{"formula": "Cs4Na4Po3Te", "sg": "I4mm", "xc": "B1WC", "remark": "doubtful: it includes the strain energy of another functional's geometry", "CsNaPo–CsNaTe mixing energy (P4/nmm endmembers as reference) [meV/atom]": 0.957}
{"formula": "B4PAs2Sb", "sg": "R3m", "case": "(11-20)-plane biaxial strain: +1%", "xc": "HSE", "mean atomic volume [Å³/atom]": 14.4}
{"formula": "intermetallic Ti3In5", "sg": "Pmmm", "xc": "SCAN", "DOS within ~0.2 eV of EF [states/eV per atom]": 0.540}
{"formula": "SrLaZnIn", "sg": "F-43m", "case": "on the lattice of CaLaZnIn", "xc": "AM05", "DOS within ~0.2 eV of EF [states/eV per atom]": 0.795, "Fermi-surface average of vF [10⁵ m/s]": 2.901}
{"formula": "intermetallic ScGaAl", "sg": "Pmma", "xc": "PET-MAD-S 1.6 (machine-learned potential)", "modulus of rigidity (Hill average) [GPa]": 58.82, "E_VRH [GPa]": 142.9, "Poisson's ratio (Voigt–Reuss–Hill average)": 0.215, "vL (polycrystal) [km/s]": 6.034, "polycrystalline shear wave velocity [km/s]": 3.637, "Debye temperature ΘD from the average sound velocity [K]": 460.0}
{"formula": "ordered Mg0.25Hg0.75Se0.25Te0.75", "sg": "R3m", "xc": "PET-OMat-S (machine-learned potential)", "mean atomic volume [Å³/atom]": 34.8}
{"formula": "MgLi2SiSe4", "sg": "I-42m", "xc": "HSE", "heat of formation [eV atom⁻¹]": -1.10}
{"formula": "Mo2Mn3Si", "sg": "R-3m", "xc": "SevenNet-l3i5 (machine-learned potential)", "single-crystal elastic constant C44 [GPa]": 78.90, "Poisson's ratio (Voigt–Reuss–Hill average)": 0.342, "vL (polycrystal) [km/s]": 5.849, "polycrystalline shear wave velocity [km/s]": 2.869, "Debye temperature ΘD from the average sound velocity [K]": 411.5}
{"formula": "calcium iridium ruthenium silicide CaIrRuSi2", "sg": "I-4m2", "xc": "HSE", "heat of formation [eV atom⁻¹]": -0.97}
{"formula": "silver aluminum selenide AgAlSe2", "sg": "P-4m2", "measured": "AgAlSe2 (I-42d): band gap 2.7 eV (powder, diffuse reflectance)", "xc": "RS-DDH", "calculated minimum direct energy gap [eV]": 1.785}
{"formula": "ordered CdSe0.5Te0.5", "sg": "P-4m2", "case": "-2.25% uniaxial strain parallel to [001]", "xc": "HSE", "calculated minimum direct energy gap [eV]": 1.357, "total energy per atom referenced to zero strain [meV/atom]": 1.277, "σ (uniaxial, tension positive) [GPa]": -0.550}
{"formula": "intermetallic HfPdCuSn2", "sg": "I-4m2", "xc": "HSE", "heat of formation [eV atom⁻¹]": -0.22}
{"formula": "intermetallic Ti3Sn", "sg": "Cmcm", "xc": "HSE", "mean atomic volume [Å³/atom]": 17.6}
{"formula": "intermetallic CaPd2Sn", "sg": "P4/mmm", "xc": "HSE", "remark": "without LO-TO splitting", "top zone-centre optical mode [cm-1]": 215}
{"formula": "ordered Ga0.75Al0.25As", "sg": "Amm2", "xc": "GGA-PBEsol", "highest phonon frequency at q = 0 for the cell used in the calculation [cm-1]": 361.7}
{"formula": "BAl2N3", "sg": "Cc", "case": "(100)-plane biaxial strain: -1%", "xc": "r²SCAN", "static relative permittivity": 8.9}
{"formula": "intermetallic TiAg2", "sg": "Cmcm", "xc": "GGA-PBEsol", "remark": "not the ground state", "density [g/cm3]": 8.933, "⟨dNN⟩ [Å]": 2.813, "unit cell dimension a [Å]": 8.493, "unit-cell edge length b [Å]": 4.900, "c-axis lattice parameter [Å]": 4.710, "average of the 12 shortest interatomic distances from the Ag site [Å]": 2.849}
{"formula": "tungsten vanadium nitride WVN2", "sg": "P-6", "xc": "HSE", "calculated band gap [eV]": 0.00}
{"formula": "intermetallic ZrWAg", "sg": "P4/nmm", "xc": "SG4", "heat of formation [eV atom⁻¹]": -0.02}
{"formula": "CaSb2S3O", "sg": "Cm", "xc": "r²SCAN", "electron band mass [m₀]": 0.49}
{"formula": "B2AsSb", "sg": "R3m", "case": "+1.5% uniaxial strain along [1-100]", "xc": "r²SCAN", "mean atomic volume [Å³/atom]": 16.1}
{"formula": "ordered Cs0.25K0.75HO", "sg": "P1", "xc": "SevenNet-0 (machine-learned potential)", "heat of formation [eV atom⁻¹]": -1.34}
{"formula": "MnV4W", "sg": "F-43m", "xc": "HSE", "mean atomic volume [Å³/atom]": 14.0}
{"formula": "mercury phosphide HgP2", "sg": "Pna2_1", "case": "-1.5% uniaxial strain parallel to [001]", "xc": "GGA-PBEsol", "softest optical mode frequency at q = 0 (negative if unstable) [cm-1]": 41.62, "average high-frequency dielectric constant": 13.30, "mean long-wavelength refractive index": 3.647}
{"formula": "intermetallic LaIrCo2", "sg": "C2/m", "xc": "vdW-DF-cx", "magnetic moment per atom [μB/atom]": 0.44}
{"formula": "Cs2MoOI5", "sg": "I4mm", "xc": "GGA-PBEsol", "remark": "not the ground state", "magnetic moment per atom [μB/atom]": 0.11}
{"formula": "intermetallic V6Mo3MnCr2", "sg": "Cmmm", "case": "-1.2% uniaxial strain parallel to [010]", "xc": "GGA-PBEsol", "mean atomic volume [Å³/atom]": 12.9}
{"formula": "intermetallic TiW3", "sg": "Immm", "xc": "SevenNet-l3i5 (machine-learned potential)", "softest optical mode frequency at q = 0 (negative if unstable) [cm-1]": 109.6}
{"formula": "Ge3P2As", "sg": "C2/m", "xc": "GGA-PBEsol", "bulk modulus B0 [GPa]": 55}
{"formula": "Y4In2O9", "sg": "Cm", "xc": "GGA-PBEsol", "static relative permittivity": 21.1}
{"formula": "ordered In0.6Ga0.4P0.4Sb0.6", "sg": "C2", "case": "(010)-plane biaxial strain: +0.8%", "xc": "r²SCAN", "mean atomic volume [Å³/atom]": 28.8}
{"formula": "ZnSb", "sg": "P-1", "measured": "ZnSb (Pbca): formation enthalpy -4.552 kcal/mol (298 K)", "xc": "PET-OMat-S (machine-learned potential)", "heat of formation [eV atom⁻¹]": -0.01}